| Compound | Space group | Case | experimental value | Functional | Remark | Volume [Å³/atom] |
|---|---|---|---|---|---|---|
| NbWS4 | P-6m2 | - | - | optB86b-vdW | - | 18.7 |
| O6SbSrTa | F-43m | - | - | MACE-MPA-0+D3(BJ) (machine-learned potential) | - | 13.8 |
| SSe2TeZn4 | Pmm2 | under uniaxial strain of +2% in the [100] direction | - | MACE-MPA-0 (machine-learned potential) | - | 24.5 |
| C2GeSi3 | Cm | - | - | GFN1-xTB (tight binding) | - | 14.5 |
| B1 LaN | - | under uniaxial strain of +2.4% in the [001] direction | unstrained LaN (Fm-3m): volume = 18.62 Å³/atom (diffraction) | PBEsol | - | 18.3 |
| Ag2CuNi3Sn2 | Pmm2 | - | - | MACE-MPA-0 (machine-learned potential) | doubtful: it relaxed to a cell whose proportions differ from the given one's by over 8% | 15.2 |
| vacancy-ordered double perovskite Br6Cs2Sn | Fm-3m | - | - | PET-OMat-S (machine-learned potential) | - | 39.8 |
| Pt3Zn3AlSn | Amm2 | - | - | MACE-MPA-0 (machine-learned potential) | - | 15.8 |
| rutile O2Ti | - | - | volume = 10.38 Å³/atom (diffraction) | PBEsol+U | - | 10.7 |
| L10 GaTi | - | under uniaxial strain of -2.4% in the [001] direction | - | PBEsol | - | 15.0 |
| Co3CuNi2 | P-3m1 | - | - | EAM (force field) | - | 11.2 |
| AgBiEu | P6_3/mmc | - | volume = 27.94 Å³/atom (diffraction) | PBEsol | - | 26.5 |